Simulation summary

Within HSE (33% exact exchange) defect energies in mass action, GaAs grown in a hydrogen ambient (10^−2 bar, 930 °C, anion share 0) with Mg at a doping level of 10^16.87 cm⁻³ and given a post-growth anneal at 500 °C (remark: in holes, at the solubility limit) is found to have a log10 of the doping limit per cm³ of 18.73. Within r²SCAN, monoclinic Ni2SmB2 in C2/c, no. 15 is found to have a formation energy of -0.56 eV per atom. Within HSE06 with PBEsol spin-orbit and vibrational shifts, Cu2O grown at 1100 °C (anion share 1) with Li at a doping level of 10^15 cm⁻³ is found to have an acceptor level of 0.145 eV. Within HSE06, cubic BaLiH3 in Pm-3m, no. 221 is found to have a computed band gap of 3.26 eV. wurtzite AlN in P63mc was studied in r2SCAN+rVV10, where its density equals 3.28 g/cm³, its energy above competing phases equals -1655 meV/atom and its cohesive energy equals 5.95 eV/atom. Experiment gives it a density of 3.25 g/cm³ (ceramic) and a cohesive energy of 5.76 eV per atom (heats of formation). YPt3 in R-3m was studied in r²SCAN, where its formation energy equals -1.04 eV per atom. Experimentally, YPt3 (Pm-3m) has a formation enthalpy of -348 kJ/mol (give or take 0.021, by direct synthesis calorimetry). trigonal BeIrCa2 in P-3m1, no. 164 was studied in r²SCAN, where its magnetic moment equals 0.00 μB per atom. Zr4Al3C6 in R3m was studied in r²SCAN, where its volume equals 12.4 Å³ per atom. a tetragonal Ni2MgY2(3 1 0) slab in P4/mbm, no. 127 (no spin) was studied in r²SCAN, where its surface energy equals 1.24 J/m². Within r2SCAN+rVV10, Sr3O(OH)4 in R-3m is found to have a hole self-trapping energy of 0.93 eV and a depth of the self-trapped hole's level of 2.16 eV. an orthorhombic AcSBr(1 0 0) slab in Pnma, no. 62 was studied in r2SCAN+rVV10, where its ionization energy equals 6.18 eV. monoclinic CaSbO2I in P21/m, no. 11 was studied in r²SCAN, where its formation energy equals -2.01 eV per atom. Within r2SCAN+D4, trigonal PtSeS in P3m1, no. 156 is found to have an exfoliation energy of 21.3 meV/Å². Within VASP (PBEsol), SnSe grown at 500 °C (anion share 1) with Na at a doping level of 10^19.75 cm⁻³ is found to have a log10 of the holes per cm³ of 20.16, an acceptor level of 0.00147 eV, a log10 of the solubility per cm³ of 20.64 and a supersaturation of -0.288 eV. Na incorporated on the Hg sublattice (Na_{Hg}) in cubic Hg3TeO6 in Ia-3, no. 206 was studied in r2SCAN, against HSE06's band edges, where its defect's deepest level, from the nearer band edge equals 0.87 eV and its dopant acceptor level above the valence-band top equals 0.87 eV. Within r2SCAN+D4, monoclinic CdI in C2/m, no. 12 is found to have an exfoliation energy of 10.8 meV/Å².